First-principles data

Crystal, Space group, System, Method, Remark, Result, experiment
Hf3 Pt2 Se10, C2/m, "sheet, layer count 1", r²SCAN+D3(BJ), -, ionization energy 5.6 eV, -
La2Ni2GeSi, P4mm, "Ga substituting for Si, 1 in 4", DFT-PBEsol, -, substitution energy 0.5 eV, -
Sc3 Si5, P1, "neutral vacant silicon site (VSi) (6-fold site), 32 atoms per supercell", v2-sregTM, -, density of states within about 0.4 eV of the Fermi level 0.366 states/eV per atom, -
CsLiMnTe2, I-4m2, "neutral Mn vacancy, 45-atom cell", r²SCAN+rVV10, not the ground state, theoretical widest gap near the Fermi level 1.323 eV; theoretical gap between filled and empty levels 0.000 eV, -
strontium thioaluminate, I422, -, DFT (LDA), doubtful, hole mass (harmonic mean over directions) 1.282 m_e, -
Al3 Cu2, P-3m1, "aluminum-site rhodium (RhAl) (6-fold site), 1/18 substitution", HSE12s, -, density of states within about 0.4 eV of the Fermi level 0.218 states/eV per atom, -
Hf1 Zr2, P6/mmm, "neutral interstitial hafnium (Hf_{i}), 36 atoms per supercell", optB88-vdW, -, density of states within about 0.4 eV of the Fermi level 0.965 states/eV per atom, -
Ba1 Ru1 Y3(10-10) surface, P63/mmc, film thickness 20.2 Å, HISS, doubtful: it includes the strain energy of another functional's geometry, surface energy 0.5 J/m², -
Ir1 Mo1 Si1, Pnma, "silicon-site gallium (GaSi), 1/8 substitution", DFT-PBEsol, -, density of states within about 0.4 eV of the Fermi level 0.730 states/eV per atom, -
C1 Cs1, Pnma, "carbon-site boron (BC) (6-fold site), 1/16 substitution", DFT-HSE06, -, theoretical widest gap near the Fermi level 1.991 eV; theoretical gap between filled and empty levels 1.991 eV; net spin moment of the cell 1 μB; largest spin moment on one atom 0.173 μB, -
Cu3 S4 Sb1, Fmm2, -, DFT-r2SCAN, -, volume 19 Å³ per atom, Cu3 S4 Sb1 (I-42m): volume 19.55 Å³/atom (diffraction)
Cd2 Hg1 Mg2 S5(010) surface, Cm, film thickness 8.2 Å, DFT-r2SCAN, -, surface energy 0.5 J/m², -